Computed values

Calculations on cubic AlScBr6 (Fm-3m) with HSE06 yield a computed E_gap of 2.54 eV.
With HSE06, we obtain for hexagonal AlCo3MoTi3 (P-6m2) a computed E_gap of 0.00 eV.
With HSEsol+SOC, we obtain for triclinic C4H4GaI3N2 (P-1) a computed E_gap of 3.15 eV.
With LDA, we obtain for Ag2FeCuBi2O8 (P-4) a computed E_gap of 0.00 eV.
Calculations on Cr3Al2B2 (Cmmm) with optPBE-vdW (remark: not the ground state) yield a computed E_gap of 0.00 eV.
Calculations on tetragonal Sn4LiNaCl10 (I422) (at 4 GPa) with r2SCAN yield a computed E_gap of 3.03 eV.
In the lab, CH4N2O (P-421m) at ambient pressure shows an optical gap of 6.18 eV (optical data). With HSE06+D3(BJ), we obtain for tetragonal CH4N2O (P-42_1m) (at 3 GPa) a computed E_gap of 6.82 eV.
Calculations on Pd3In (Pm-3m) with LAK yield a computed E_gap of 0.00 eV.